DFT results

With r2SCAN meta-GGA, we obtain for Cs4MgBi2 (R-3m, no. 166) a net spin moment of 0.00 Bohr magnetons per atom.

With r2SCAN meta-GGA, we obtain for YFe6Ga6 (Immm, no. 71) a mean atomic volume of 14.2 Å³/atom.

Calculations on Ba4YMn3O12 (R-3m) with r²SCAN+U yield an enthalpy of formation of -2.71 eV/atom.

Calculations on o-lithium manganese dioxide with r²SCANh yield a calculated min. direct gap of 2.86 eV and a volumetric mass density of 4.29 g/cm^3. When it is measured, the density is 4.2 g/cm³ (orthorhombic).

With r2SCAN meta-GGA, we obtain for Li2EuYO4 (P21, no. 4) an enthalpy of formation of -2.91 eV/atom.

With r²SCAN+D3, we obtain for Mg(HSO4)2·H2O (P2/c, no. 13) a mean atomic volume of 10.4 Å³/atom. In the lab, MgH4S2O9 (P21/c) shows a volume of 10.22 Å³/atom (diffraction).

With HSE06 hybrid DFT, we obtain for BaLuCuTe2S (Cmcm) a calculated E_gap of 1.31 eV.

Calculations on CoWOF6 (Cmc21, no. 36) with DFT (PBE) yield a volumetric mass density of 4.71 g/cm^3, an energy above the convex hull of competing phases of 41 meV/atom and an atomisation energy per atom of 4.89 eV/atom.

With r²SCAN+U, we obtain for Mn3Fe2SiO8 (P3m1) a net spin moment of 0.36 Bohr magnetons per atom.

With DFT (PBE), we obtain for UPd2Al3 (P6/mmm, no. 191) a largest local moment of 2.16 Bohr magnetons, a magnetization of 0.00 T, an absolute DOS spin polarization at EF of 0.0 % and a magnetic energy difference ΔE = E_other − EFM (lowest-energy other order) of -51 meV per magnetic atom. In the lab, it shows an ordered moment of 0.85 μB (hexagonal, for U).

With HSE06 hybrid DFT, we obtain for MgRuSe2 (P-3m1) a calculated E_gap of 1.43 eV.

Calculations on Gd2AuO3F (P3m1, no. 156) with r2SCAN meta-GGA yield a net spin moment of 0.00 Bohr magnetons per atom.

Calculations on lithium tetrahydroborate (Cmc21, no. 36) with r2SCAN meta-GGA yield a volumetric mass density of 0.71 g/cm^3, an energy above the convex hull of competing phases of 20 meV/atom and an atomisation energy per atom of 3.21 eV/atom. When LiBH4 (phase not stated) is measured, the density is 0.66 g/cm³ (298 K, orthorhombic).

With r²SCAN+rVV10, we obtain for Be2CrF6 (C2/c, no. 15) a volumetric mass density of 2.96 g/cm^3, an energy above the convex hull of competing phases of 50 meV/atom and an atomisation energy per atom of 5.10 eV/atom.

With r2SCAN meta-GGA, we obtain for K4Ag2O (I4/mmm) an enthalpy of formation of -0.41 eV/atom.

With r²SCAN+U, we obtain for TiRuO4 (I41/a) a calculated E_gap of 0.27 eV.

With HSEsol, we obtain for BaCd2P2 (I4/mmm, no. 139) a net spin moment of 0.00 Bohr magnetons per atom.

Calculations on MnAs2O7 (C2, no. 5) with r2SCAN meta-GGA yield a net spin moment of 0.00 Bohr magnetons per atom.

Calculations on LiPd2Tl (Fm-3m, no. 225) with DFT (PBE) yield an enthalpy of formation of -0.36 eV/atom.

Calculations on Lu3InSe6 (C2/m, no. 12) with r²SCAN+rVV10 yield a mean atomic volume of 24.0 Å³/atom.

With r2SCAN meta-GGA, we obtain for WOs3 (P63/mmc) a G of 231 GPa and an elastic modulus of 580 GPa.

With r2SCAN meta-GGA, we obtain for Li2SrBe(PO4)2 (P-1, no. 2) (spin-restricted) a volumetric mass density of 3.45 g/cm^3 and an atomisation energy per atom of 5.50 eV/atom.

Calculations on LiMnFeO3 (C222, no. 21) with r²SCAN+U yield a largest local moment of 3.97 Bohr magnetons, a magnetization of 0.00 T and a magnetic energy difference ΔE = E_other − EFM (lowest-energy other order) of -247 meV per magnetic atom.

With HSE06 hybrid DFT, we obtain for beryllium dihydride (P3221, no. 154) a mean atomic volume of 7.7 Å³/atom. Measurements on BeH2 (Ibam) find a volume of 8.09 Å³/atom (diffraction).

With r²SCAN+rVV10, we obtain for C15 GdMn2 a mean atomic volume of 20.1 Å³/atom.

Calculations on Sr2CuO2I (R-3m, no. 166) with DD-r²SCANH with spin-orbit coupling yield a calculated E_gap of 4.71 eV.

With PBEsol+U+V, we obtain for CsFe(SO4)2 (P-3, no. 147) (element: Fe) an average linear-response Hubbard U of 6.85 eV, a linear-response inter-site V averaged over the ligands of 1.47 eV and a d character of the VBM (PBEsol+U+V) of 1 %.

Calculations on K3GdF6 (P-3m1, no. 164) with r²SCAN+rVV10 (remark: the magnetic order is undecided) yield a net spin moment of 0.70 Bohr magnetons per atom.

Calculations on TcRhGeAs (Pmn21) with r2SCAN meta-GGA yield a calculated E_gap of 0.00 eV.

Calculations on Li4Ni3GaGe2 (R3m, no. 160) with r2SCAN meta-GGA yield an enthalpy of formation of -0.35 eV/atom.

With HSE06 hybrid DFT, we obtain for RbPb2Ta3O10 (P4/mmm) a calculated min. direct gap of 4.07 eV.

Calculations on La2MoO6 (I-42m, no. 121) with r²SCAN+D4 yield an enthalpy of formation of -3.13 eV/atom.